HSE06 run on cubic Tm-Cu-Bi compound Tm₃Cu₃Bi₄ in I4̄3d (remark: 4f levels left out) finished: calculated band gap = 0.72 eV
HSE06 run on orthorhombic potassium lithium telluride (KLiTe₂) in Pnma finished: calculated band gap = 1.40 eV
PBE0 run on monoclinic calcium lead titanium fluoride (Ca₃PbTi₈F₄₀) in Cm finished: calculated band gap = 6.16 eV
HSE06 run on Ca2ScSbO6 in P21/c finished: calculated band gap = 5.75 eV
r2SCAN+rVV10 run on trigonal titanium nitride (Ti₆N) in P3̄1m finished: calculated band gap = 0.00 eV
r2SCANh run on monoclinic BiAg₄₀Sb₇S₃₂ in Cm finished: calculated band gap = 1.57 eV
HSE06 run on orthorhombic Ag₂SrSiS₄ in I222 finished: calculated band gap = 1.69 eV; vs measured: Ag2SrSiS4 (tetragonal, I-42m): band gap 2.08 eV
r2SCAN+rVV10 run on monoclinic MgBF₅ in C2/c finished: calculated band gap = 8.46 eV
GW (G₀W₀@HSE06) run on tetragonal gallium bismuth phosphide (Ga₂BiP) in I4̄2d, start: HSE06 finished: calculated band gap = 0.65 eV
HSEsol run on triclinic Al₈Ga₈Ag₁₆Se₃₁S in P1 finished: calculated band gap = 1.81 eV
r2SCAN+rVV10 run on monoclinic TaCd₃Hg₈Te₈S₄ in Cm finished: calculated band gap = 0.00 eV
DD-r2SCANH with spin-orbit coupling run on Zn2SnSiP4 in I-4 finished: calculated band gap = 1.94 eV
DD-RSH-CAM with spin-orbit coupling run on monoclinic GeSeS in P2₁/c finished: calculated band gap = 3.16 eV
HSE06 run on orthorhombic strontium zinc oxide (Sr₂Zn₃O₅) in Amm2 finished: calculated band gap = 3.50 eV
r2SCAN+rVV10 run on tetragonal silver uranium fluoride (AgUF₆) in P4₂/mcm finished: calculated band gap = 2.03 eV
DD-RSH-CAM with spin-orbit coupling run on pseudowollastonite-type strontium metagermanate finished: calculated band gap = 7.66 eV; vs measured: band gap 5.2 eV (optical transmission)